Formula & Symmetry & experimental value & Functional & Remark & Result \\
\hline
copper germanium sulphide & Cmc2$_{1}$ & Cu2GeS3 (Cc): band gap 1.59 eV (exciton photoluminescence), band gap 1.65 eV (powder, 295 K, quantum-efficiency edge); Cu2GeS3 (β, cubic, F-43m): density 4.36 g/cm³ (experimental) & HSE06 & - & calculated smallest direct gap 0.54 eV; calculated E$_{g}$^SOC 0.54 eV; crystallographic density D$_{x}$ 4.39 g/cm^3; decomposition energy (negative if stable) 21 meV atom⁻¹ \\
Y$_{3}$W$_{2}$SbO$_{12}$ & P2 & - & HSE06 & - & calculated smallest direct gap 2.95 eV \\
FeRuGa$_{6}$ & Cmmm & - & HSE06 & - & calculated smallest direct gap 1.27 eV \\
CsAcS2 & P63/mmc & - & HSE06 & - & calculated smallest direct gap 3.77 eV; calculated E$_{g}$^SOC 3.62 eV \\
Li$_{3}$In$_{3}$SiTe$_{4}$Se$_{4}$ & P2 & - & HSE06 & - & calculated smallest direct gap 2.66 eV; calculated E$_{g}$^SOC 2.43 eV \\
diarsenic trioxide & Pccn & As2O3 (monoclinic, P21/c): band gap 4.0 eV; As2O3 (phase not stated): band gap 4.0 eV (approximate value) & HSE06 & - & calculated smallest direct gap 3.94 eV; calculated E$_{g}$^SOC 3.93 eV \\
Na$_{2}$Sb$_{2}$HTe$_{2}$O$_{12}$F & Imm2 & - & HSE06 & - & calculated smallest direct gap 3.16 eV; calculated E$_{g}$^SOC 2.95 eV \\
manganese(II) metasilicate & C2/c & MnSiO3 (rhodonite, P-1): density 3.727 g/cm³ & HSE06 & - & calculated smallest direct gap 4.21 eV; crystallographic density D$_{x}$ 3.70 g/cm^3; decomposition energy (negative if stable) 6 meV atom⁻¹ \\
Cs$_{3}$K(TeO$_{3}$)$_{2}$ & P$\bar{3}$m1 & - & HSE06 & - & calculated smallest direct gap 4.75 eV \\
Dy$_{3}$NpO$_{8}$ & I4/mmm & - & HSE06 & 4f levels left out & calculated smallest direct gap 2.13 eV \\
Cu$_{2}$Al$_{2}$Te$_{3}$S & C2 & - & HSE06 & - & calculated smallest direct gap 2.05 eV; calculated E$_{g}$^SOC 1.93 eV \\
ZrSnO$_{4}$ & Cmmm & - & HSE06 & - & calculated smallest direct gap 3.89 eV \\
BaLaCuThS$_{5}$ & Fmmm & - & HSE06 & - & calculated smallest direct gap 1.71 eV; calculated E$_{g}$^SOC 1.47 eV \\
thallium cadmium trichloride & Pnma & - & HSE06 & - & calculated smallest direct gap 3.51 eV \\
ilmenite NaSbO3 & R-3 & band gap 3.6 eV (ilmenite) & r2SCAN & - & calculated smallest direct gap 3.82 eV \\
Li3Ga3As4O12 & P21212 & - & HSE06 & - & calculated smallest direct gap 4.77 eV \\
double perovskite La$_{2}$MgZrO$_{6}$ & - & - & HSE06 & - & calculated smallest direct gap 5.98 eV; calculated E$_{g}$^SOC 5.97 eV; crystallographic density D$_{x}$ 6.16 g/cm^3; decomposition energy (negative if stable) 17 meV atom⁻¹ \\
ScIn$_{7}$O$_{12}$ & C2/c & - & HSE06 & - & calculated smallest direct gap 2.97 eV; calculated E$_{g}$^SOC 2.97 eV \\
Cs$_{2}$NdTbTe$_{4}$ & P2/m & - & HSE06 & 4f levels left out & calculated smallest direct gap 1.93 eV; calculated E$_{g}$^SOC 1.63 eV \\
2H-molybdenum(IV) sulfide & P6$_{3}$/mmc & - & HSE06 & - & calculated smallest direct gap 2.08 eV \\
PbSc$_{2}$S$_{4}$ & Fd$\bar{3}$m & - & HSE06 & - & calculated smallest direct gap 2.29 eV \\
monoclinic niobium oxide phosphate & - & - & HSE06 & - & calculated smallest direct gap 4.10 eV; calculated E$_{g}$^SOC 4.10 eV \\
La2GaAlO6 & R-3 & - & HSE06 & - & calculated smallest direct gap 5.84 eV; calculated E$_{g}$^SOC 5.75 eV \\
Ca$_{2}$WO$_{5}$ & P2$_{1}$/c & - & HSE06 & - & calculated smallest direct gap 4.37 eV; calculated E$_{g}$^SOC 4.31 eV; crystallographic density D$_{x}$ 5.55 g/cm^3; decomposition energy (negative if stable) 49 meV atom⁻¹ \\
chalcopyrite ZnSiSb$_{2}$ & - & - & HSE06 & - & calculated smallest direct gap 1.29 eV; calculated E$_{g}$^SOC 0.97 eV; crystallographic density D$_{x}$ 5.07 g/cm^3; decomposition energy (negative if stable) 49 meV atom⁻¹ \\
CdSb$_{2}$O$_{6}$ & P312 & CdSb2O6 (P-31m): optical gap 3.48 eV (at an unstated temperature, from a diffuse-reflectance Tauc plot, on a powder) & HSE06 & - & calculated smallest direct gap 3.02 eV; calculated E$_{g}$^SOC 2.99 eV \\
Sn$_{5}$B$_{2}$O$_{13}$ & P2 & - & HSE06 & - & calculated smallest direct gap 3.14 eV; calculated E$_{g}$^SOC 3.15 eV \\
LuIn$_{3}$O$_{6}$ & P$\bar{3}$ & - & HSE06 & - & calculated smallest direct gap 2.88 eV; calculated E$_{g}$^SOC 2.84 eV \\
NiSe6I2 & P-1 & - & HSE06 & - & calculated smallest direct gap 1.56 eV; calculated E$_{g}$^SOC 1.54 eV \\
SrHfAsN & P4/nmm & - & HSE06 & - & calculated smallest direct gap 0.54 eV; calculated E$_{g}$^SOC 0.41 eV \\
Tl2OsO5 & P63/m & - & HSE06 & - & calculated smallest direct gap 1.55 eV \\
Mg$_{6}$ZnAlSbTe$_{7}$ & Pm & - & HSE06 & - & calculated smallest direct gap 2.64 eV \\